Calculated properties

According to DFT-PBEsol, BeZnS2 (P3m1) (-3% biaxial strain parallel to (0001)) has a volume of 15.9 Å^3/atom.

At the PBE+D3 level, calcium bromide (Fm-3m) shows a volume of 30.4 Å^3/atom. When CaBr2 (Pnnm) is measured, the volume is 32.74 Å³/atom (diffraction).

According to DFT-PBE, AuCu3-type LuPd3 has a volume of 17.1 Å^3/atom. Experimentally, LuPd3 (Pm-3m) has a volume of 16.35 Å³/atom (diffraction).

According to DFT-r2SCAN, AlB3N4 (P-43m) has a volume of 7.0 Å^3/atom.

At the DFT-PBEsol level, ordered Cd0.5Zn0.5Te (P-4m2) shows a volume of 31.0 Å^3/atom.

At the DFT-PBEsol level, L10 TiGa shows a volume of 15.1 Å^3/atom.

At the WC level, O3-NaScO2 (R-3m) shows a volume of 11.6 Å^3/atom. Experimentally, NaScO2 (R-3m) has a volume of 11.77 Å³/atom (diffraction).

According to DFT-r2SCAN, Ta2RuCu (I4/mmm) has a volume of 15.2 Å^3/atom.

At the DFT-r2SCAN level, zinc-blende cadmium telluride (F-43m) shows a volume of 35.3 Å^3/atom. Measurements on it find a volume of 34.01 Å³/atom (diffraction).

According to DFT-r2SCAN, AuGa2 (Fm-3m) has a volume of 18.9 Å^3/atom. In the lab, AuGa2 (Fm-3m) shows a volume of 18.57 Å³/atom (diffraction).

According to DFT-PBEsol, zinc-blende indium phosphide (F-43m) (+1% biaxial strain parallel to (110)) has a volume of 25.8 Å^3/atom. When unstrained InP (F-43m) is measured, the volume is 25.27 Å³/atom (diffraction).

According to DFT-PBEsol, half-Heusler MgCuBi has a volume of 21.2 Å^3/atom.

According to rSCAN, cubic rubidium telluride has a volume of 52.2 Å^3/atom.

At the DFT-PBEsol level, Ru4Ti3Al (Im-3m) shows a volume of 13.8 Å^3/atom.

At the LDA+SOC level, beta-tin (P = 2 GPa) shows a volume of 25.6 Å^3/atom. When Sn (I41/amd) at ambient pressure is measured, the volume is 27.05 Å³/atom (diffraction).

According to DFT-PBE, NbRuCo2 (P4/mmm) has a volume of 13.0 Å^3/atom.

At the DFT-PBEsol level, InB3N4 (P-43m) (-0.75% biaxial strain parallel to (001)) shows a volume of 7.9 Å^3/atom.

At the DFT (LDA) level, AlB2N3 (I-4m2) (-1% biaxial strain in the (100) plane) shows a volume of 7.0 Å^3/atom.

According to PET-OMat-S (machine-learned potential), tetragonal lead titanate (P4mm) (remark: doubtful: it relaxed to a cell whose proportions differ from the given one's by over 8%) has a volume of 14.0 Å^3/atom. Measurements on it find a volume of 12.68 Å³/atom (298 K, diffraction).

At the DFT-PBE level, YGa2 (P6/mmm) (P = 1 GPa) shows a volume of 21.0 Å^3/atom. Measurements on YGa2 (P6/mmm) at ambient pressure find a volume of 21.05 Å³/atom (diffraction).

According to PW91, LaCu2 (P6/mmm) has a volume of 20.8 Å^3/atom. When LaCu2 (P6/mmm) is measured, the volume is 20.76 Å³/atom (diffraction).

At the DFT-PBEsol level, ZrTaC2 (P4/mmm) (SL with (m, n) = (1, 1)) shows a volume of 11.7 Å^3/atom.

At the DFT-PBEsol level, A15 V3Sn shows a volume of 14.7 Å^3/atom. In the lab, it shows a volume of 14.99 Å³/atom (diffraction).

According to DFT-PBEsol, sphalerite zinc telluride has a volume of 27.9 Å^3/atom. Measurements on it find a volume of 28.08 Å³/atom (diffraction).

At the DFT-r2SCAN level, GaIn2As2Sb (I-4m2) shows a volume of 28.6 Å^3/atom.

According to DFT-PBEsol, GaAl2PAs2 (Cm) has a volume of 22.0 Å^3/atom.

According to DFT-PBE, B1 sodium fluoride has a volume of 13.0 Å^3/atom. In the lab, it shows a volume of 12.44 Å³/atom (303 K, diffraction).

According to rev-vdW-DF2, Ge5Si (P3m1) (+2.25% biaxial strain in the (11-20) plane) has a volume of 24.3 Å^3/atom.

At the DFT-PBEsol level, L12 Pd3Sn shows a volume of 15.7 Å^3/atom. Experiment gives it a volume of 15.61 Å³/atom (diffraction).

At the DFT-r2SCAN level, Y2C (R-3m) shows a volume of 23.2 Å^3/atom. In the lab, it shows a volume of 22.71 Å³/atom (diffraction).

According to PET-OMAD-S (machine-learned potential), Pt3Cu (P-6m2) has a volume of 14.3 Å^3/atom.

At the SevenNet-l3i5 (machine-learned potential) level, fcc aluminum shows a volume of 16.5 Å^3/atom. Experimentally, it has a volume of 16.41 Å³/atom (diffraction).